First-principles data

orthorhombic ScFe₆Ga₆ in No. 71; r2SCAN; bulk modulus 134 GPa
L10 CuAu; r2SCAN; bulk modulus 158 GPa [experiment: CuAu (alloy, Fm-3m): bulk modulus = 163 GPa ((C11+2C12)/3 from measured elastic constants)]
Y5Si3 in P63/mcm; r2SCAN; bulk modulus 75 GPa
hexagonal LaMgGa in No. 189; r2SCAN; bulk modulus 53 GPa
orthorhombic YMg₃Ga₂ in No. 71; r2SCAN; bulk modulus 54 GPa
ZrZn2Sn in P42/mmc; r2SCAN; bulk modulus 104 GPa
cubic Ti₈ON₇ in No. 225; r2SCAN; bulk modulus 284 GPa
YTaN2 in Pnma; r2SCAN; bulk modulus 231 GPa